DFT results

At the r2SCAN+U level, α-VNaO₂ shows a formation energy of -2.3 eV/atom.
At the r2SCAN+rVV10 level, Ca₂BaP₂ [P-3m1, no. 164] shows a density of 3.04 g/cm³, a decomposition energy (negative if stable) of -37 meV per atom and a crystal binding energy relative to isolated atoms of 4.11 eV/atom.
At the r2SCAN level, ZnIr [R-3m, no. 166] shows a density of 15.44 g/cm³, a crystal binding energy relative to isolated atoms of 4.50 eV/atom and an electronic density of states at the Fermi level N(EF) of 0.36 per eV per atom.
At the r2SCAN level, lithium scandium tetrafluoride (LiScF₄) [Cccm, no. 66] shows a formation energy of -3.9 eV/atom.
According to r2SCAN, PdVP₈ [P-31c, no. 163] has a formation energy of -0.3 eV/atom.
At the r2SCAN+rVV10 level, PbCdK₂ [Cmcm, no. 63] shows a density of 4.39 g/cm³, a decomposition energy (negative if stable) of -26 meV per atom and a crystal binding energy relative to isolated atoms of 1.82 eV/atom.
At the PBE level, cubic CsPbF3 [Pm-3m] shows a density of 5.58 g/cm³, a decomposition energy (negative if stable) of 5 meV per atom and a crystal binding energy relative to isolated atoms of 3.94 eV/atom. In the lab, it shows a density of 6 g/cm³.
At the PBEsol, harmonic level, Al₃CoO₆ [R3, no. 146] shows a lowest Γ-point optical phonon frequency (PBEsol, negative if imaginary) of 209 cm⁻¹, a GGA-PBEsol frequency of the top Gamma-point phonon excluding the LO shift of 773 cm⁻¹, a PBEsol frequency of the softest cell-doubling mode (negative values denote imaginary modes) of 102 cm⁻¹, a most negative phonon frequency (PBEsol, 0 if no imaginary modes) of 0 cm⁻¹, a maximum lattice vibrational frequency at the PBEsol level of 814 cm⁻¹ and an average phonon wavenumber in GGA-PBEsol of 478 cm⁻¹.
According to HSE06, on r2SCAN+rVV10's cells, NaRbS [P4/nmm, no. 129] has a dE_g/dP (HSE06) of 160 meV per GPa and a HSE06 band gap volume deformation potential of -4.22 eV.
According to r2SCAN+rVV10, rhenium nitride tetrachloride (ReNCl₄) [I4, no. 79] has a formation energy of -0.6 eV/atom.
According to r2SCAN, Li3Fe13Co4 [I4/mcm] has a theoretical bandgap energy of 0.0 eV.
At the r2SCAN+rVV10 level, RhLiK₂Br₆ [P-3m1, no. 164] shows a density of 3.92 g/cm³, a decomposition energy (negative if stable) of 6 meV per atom and a crystal binding energy relative to isolated atoms of 3.18 eV/atom.
At the PBE level, LuCN₂Cl [Fmmm, no. 69] shows a density of 4.14 g/cm³, a decomposition energy (negative if stable) of 14 meV per atom and a crystal binding energy relative to isolated atoms of 5.96 eV/atom.
According to r2SCAN+D4, C5H9O3NS [P1] has a theoretical lowest direct bandgap of 4.65 eV.
At the PBE level, H₂Si₂CO₃ [C2, no. 5] shows a magnetic moment of 0.0 Bohr magnetons per atom.
According to r2SCAN, SnZn₃BaN₄ [Cm, no. 8] has a density of 6.65 g/cm³ and a crystal binding energy relative to isolated atoms of 3.46 eV/atom.
At the r2SCAN+U level, FeLu₂Na₂O₅ [P1, no. 1] shows a decomposition energy (negative if stable) of 34 meV per atom.
According to r2SCAN+rVV10, Sn₂Mn₂Ba [I4/mmm, no. 139] has a density of 6.16 g/cm³, a decomposition energy (negative if stable) of -18 meV per atom, a crystal binding energy relative to isolated atoms of 3.67 eV/atom and an electronic density of states at the Fermi level N(EF) of 0.15 per eV per atom.
At the r2SCAN+rVV10 level, InAuSe₂ [P-42₁m, no. 113] shows a magnetic moment of 0.0 Bohr magnetons per atom.
At the r2SCAN level, Mg₃B₂N₄ [P4₂/nnm, no. 134] shows an atomic volume of 15 Å3/atom.
According to PBE, La₂CH₂ [P-3m1, no. 164] has a magnetic moment of 0.0 Bohr magnetons per atom.
At the r2SCAN level, CsPb [P42/n] shows a magnetic moment of 0.0 Bohr magnetons per atom.
According to r2SCAN, AuEu₂CeO₆ [P-1, no. 2] has a density of 8.41 g/cm³, a decomposition energy (negative if stable) of 60 meV per atom, a crystal binding energy relative to isolated atoms of 5.58 eV/atom and an electronic density of states at the Fermi level N(EF) of 0.99 per eV per atom.
According to r2SCAN, Sn₃RhRu₅Mg₃ [I-4m2, no. 119] (remark: the magnetic order is undecided) has a highest magnetic moment on any atom of 0.19 μB, a saturation magnetisation μ_0M_s of 0.05 T, an absolute DOS spin polarization at EF of 26 % and an energy of the lowest non-ferromagnetic order relative to the ferromagnetic state of 1 meV per magnetic atom.
According to r2SCAN+rVV10, Fe₂AgLiTe₄ [P222, no. 16] has a highest magnetic moment on any atom of 3.33 μB, a saturation magnetisation μ_0M_s of 0.00 T and an energy of the lowest non-ferromagnetic order relative to the ferromagnetic state of -258.3 meV per magnetic atom.
According to HSEsol, TlNaSe₂ [I4/mcm, no. 140] has an atomic volume of 25 Å3/atom.
At the HSE06 level, matlockite (lead chloride fluoride) [P4/nmm, no. 129] shows an atomic volume of 21 Å3/atom. Measurements on it find a volume of 20.32 Å³/atom (diffraction).
At the r2SCAN level, BiCl3 [P21/c] shows a magnetic moment of 0.0 Bohr magnetons per atom.
At the r2SCAN+U level, BiI3-type iron trichloride shows a magnetic moment of 0.0 Bohr magnetons per atom.
According to PBE, ScGdN₂ [R-3m, no. 166] has a bulk modulus B0 of 167 GPa.
At the r2SCAN+U level, SrFeTeO6 [C2] shows a formation energy of -1.8 eV/atom.
According to r2SCAN+rVV10, Mg₃LiS₂Br₃ [P3m1, no. 156] has a theoretical difference between the minimum direct gap and the fundamental band gap of the freestanding monolayer of 0.61 eV, an ionisation energy of a free-standing layer of 6.46 eV, a vacuum level offset ΔE_vac between the two sides of an isolated layer of 2.74 eV, a theoretical bandgap difference ΔEg (isolated layer minus bulk crystal) of -0.89 eV and an areal magnetization of an isolated monolayer of 0 μB per nm².